DFT results

β′-LiNiPO₄ by r2SCAN+U → max. atomic moment 1.73 μB, net magnetization 0.00 T, energy by which FM order is favored over the best competing order -7 meV per magnetic atom; vs experiment: LiNiPO4 (olivine, Pnma): ordered moment = 2.2 μB (for Ni)
LuMn₆Sn₄Ge₂ [No. 191] by DFT (r2SCAN) → max. atomic moment 3.46 μB, net magnetization 0.00 T, absolute spin polarisation at the Fermi level 0.00 %, energy by which FM order is favored over the best competing order -18 meV per magnetic atom
ZrWO₄ [No. 141] by DFT (r2SCAN) → max. atomic moment 1.07 μB, net magnetization 0.00 T, energy by which FM order is favored over the best competing order -4 meV per magnetic atom
Ti₄SnSe₈ [No. 166] by r2SCAN+rVV10 (remark: the magnetic order is undecided) → max. atomic moment 0.53 μB, net magnetization 0.07 T, absolute spin polarisation at the Fermi level 75 %, energy by which FM order is favored over the best competing order 2 meV per magnetic atom
inverse Heusler Mn₂RuSi by DFT (r2SCAN) → max. atomic moment 3.28 μB, net magnetization 0.48 T, absolute spin polarisation at the Fermi level 100 %
CaCuV₂O₇ [No. 14] by r2SCAN+U → max. atomic moment 0.71 μB, net magnetization 0.00 T, energy by which FM order is favored over the best competing order -3 meV per magnetic atom
Ca₂CoTaO₆ [No. 11] by DFT (r2SCAN) → max. atomic moment 2.88 μB, net magnetization 0.00 T, energy by which FM order is favored over the best competing order -171 meV per magnetic atom
Ce6MgS12 [R-3] by r2SCAN+rVV10 (remark: the magnetic order is undecided) → max. atomic moment 0.56 μB, net magnetization 0.00 T, absolute spin polarisation at the Fermi level 0.00 %, energy by which FM order is favored over the best competing order -4 meV per magnetic atom
L12 PuPb₃ by DFT (r2SCAN) → max. atomic moment 5.41 μB, net magnetization 0.00 T, absolute spin polarisation at the Fermi level 0.00 %, energy by which FM order is favored over the best competing order -48 meV per magnetic atom
MnScGaS₄ [No. 62] by DFT (r2SCAN) → max. atomic moment 4.33 μB, net magnetization 0.00 T, energy by which FM order is favored over the best competing order -7 meV per magnetic atom
YFe₂Si₂ [No. 139] by r2SCAN+rVV10 → max. atomic moment 2.59 μB, net magnetization 0.75 T, absolute spin polarisation at the Fermi level 13 %, energy by which FM order is favored over the best competing order 37 meV per magnetic atom
Fe₄Pd₅ [No. 139] by DFT (r2SCAN) → max. atomic moment 3.30 μB, net magnetization 1.34 T, absolute spin polarisation at the Fermi level 71 %, energy by which FM order is favored over the best competing order 32 meV per magnetic atom